DFT results

Ta$_3$BeB$_5$ (space group R32, no. 155), pH: 7 by a Pourbaix diagram (r2SCAN, with tabulated energies of ions and oxides) → aqueous decomposition free energy ΔG$_{pbx}$ at 1.23 V and pH 7 6.98 eV/atom, fraction of non-O, non-H atoms dissolved or released as gas at pH 7 and 1.23 V 50 %, volume of oxygen-bearing solid decomposition products relative to the original volume at 1.23 V and pH 7 2.0
Ti$_4$PbC$_3$ (space group P6$_3$/mmc, no. 194), pH: 7 by a Pourbaix diagram (r2SCAN, with tabulated energies of ions and oxides) → aqueous decomposition free energy ΔG$_{pbx}$ at 1.23 V and pH 7 5.71 eV/atom, fraction of non-O, non-H atoms dissolved or released as gas at pH 7 and 1.23 V 38 %, volume of oxygen-bearing solid decomposition products relative to the original volume at 1.23 V and pH 7 1.6
Ga$_2$Al$_4$CrV$_4$SiO$_{24}$ (space group P1, no. 1), pH: 7 by a Pourbaix diagram (r2SCAN, with tabulated energies of ions and oxides) → aqueous decomposition free energy ΔG$_{pbx}$ at 1.23 V and pH 7 0.07 eV/atom, fraction of non-O, non-H atoms dissolved or released as gas at pH 7 and 1.23 V 33 %, volume of oxygen-bearing solid decomposition products relative to the original volume at 1.23 V and pH 7 0.8
GdAs31Te16Se32 (space group Cm), pH: 7 by a Pourbaix diagram (r2SCAN+rVV10, with tabulated energies of ions and oxides) → aqueous decomposition free energy ΔG$_{pbx}$ at 1.23 V and pH 7 3.92 eV/atom, fraction of non-O, non-H atoms dissolved or released as gas at pH 7 and 1.23 V 98 %, volume of oxygen-bearing solid decomposition products relative to the original volume at 1.23 V and pH 7 0.0
La8Ti7TcSb8O48 (space group P312), pH: 7 by a Pourbaix diagram (r2SCAN, with tabulated energies of ions and oxides) → aqueous decomposition free energy ΔG$_{pbx}$ at 1.23 V and pH 7 0.03 eV/atom, fraction of non-O, non-H atoms dissolved or released as gas at pH 7 and 1.23 V 12 %, volume of oxygen-bearing solid decomposition products relative to the original volume at 1.23 V and pH 7 0.8
Ag$_6$Re$_2$O$_8$TeSe (space group P2$_1$, no. 4), pH: 7 by a Pourbaix diagram (r2SCAN, with tabulated energies of ions and oxides) → aqueous decomposition free energy ΔG$_{pbx}$ at 1.23 V and pH 7 0.54 eV/atom, fraction of non-O, non-H atoms dissolved or released as gas at pH 7 and 1.23 V 100 %, volume of oxygen-bearing solid decomposition products relative to the original volume at 1.23 V and pH 7 0.0
rhombohedral AlV$_2$O$_4$, pH: 7 by a Pourbaix diagram (r2SCAN, with tabulated energies of ions and oxides) → aqueous decomposition free energy ΔG$_{pbx}$ at 1.23 V and pH 7 0.74 eV/atom, fraction of non-O, non-H atoms dissolved or released as gas at pH 7 and 1.23 V 50 %, volume of oxygen-bearing solid decomposition products relative to the original volume at 1.23 V and pH 7 1.0
Ca$_4$Tc$_5$O$_{20}$ (space group C2/c, no. 15), pH: 7 by a Pourbaix diagram (r2SCAN, with tabulated energies of ions and oxides) → aqueous decomposition free energy ΔG$_{pbx}$ at 1.23 V and pH 7 0.24 eV/atom, fraction of non-O, non-H atoms dissolved or released as gas at pH 7 and 1.23 V 100 %, volume of oxygen-bearing solid decomposition products relative to the original volume at 1.23 V and pH 7 0.0
zircon-type HfSiO$_4$, pH: 7 by a Pourbaix diagram (r2SCAN, with tabulated energies of ions and oxides) → aqueous decomposition free energy ΔG$_{pbx}$ at 1.23 V and pH 7 0.00 eV/atom, fraction of non-O, non-H atoms dissolved or released as gas at pH 7 and 1.23 V 0.00 %, volume of oxygen-bearing solid decomposition products relative to the original volume at 1.23 V and pH 7 0.0
Ba$_2$Sc$_2$O$_5$ (space group Ima2, no. 46), pH: 7 by a Pourbaix diagram (r2SCAN, with tabulated energies of ions and oxides) → aqueous decomposition free energy ΔG$_{pbx}$ at 1.23 V and pH 7 0.50 eV/atom, fraction of non-O, non-H atoms dissolved or released as gas at pH 7 and 1.23 V 50 %, volume of oxygen-bearing solid decomposition products relative to the original volume at 1.23 V and pH 7 0.4
CaPd$_2$Ga$_2$ (space group I4/mmm, no. 139), pH: 7 by a Pourbaix diagram (r2SCAN, with tabulated energies of ions and oxides) → aqueous decomposition free energy ΔG$_{pbx}$ at 1.23 V and pH 7 3.23 eV/atom, fraction of non-O, non-H atoms dissolved or released as gas at pH 7 and 1.23 V 20 %, volume of oxygen-bearing solid decomposition products relative to the original volume at 1.23 V and pH 7 1.1
Na$_2$Ba$_3$Sr$_3$Ca$_2$B$_6$N$_{12}$ (space group R$\bar{3}$m, no. 166), pH: 7 by a Pourbaix diagram (r2SCAN, with tabulated energies of ions and oxides) → aqueous decomposition free energy ΔG$_{pbx}$ at 1.23 V and pH 7 3.21 eV/atom, fraction of non-O, non-H atoms dissolved or released as gas at pH 7 and 1.23 V 100 %, volume of oxygen-bearing solid decomposition products relative to the original volume at 1.23 V and pH 7 0.0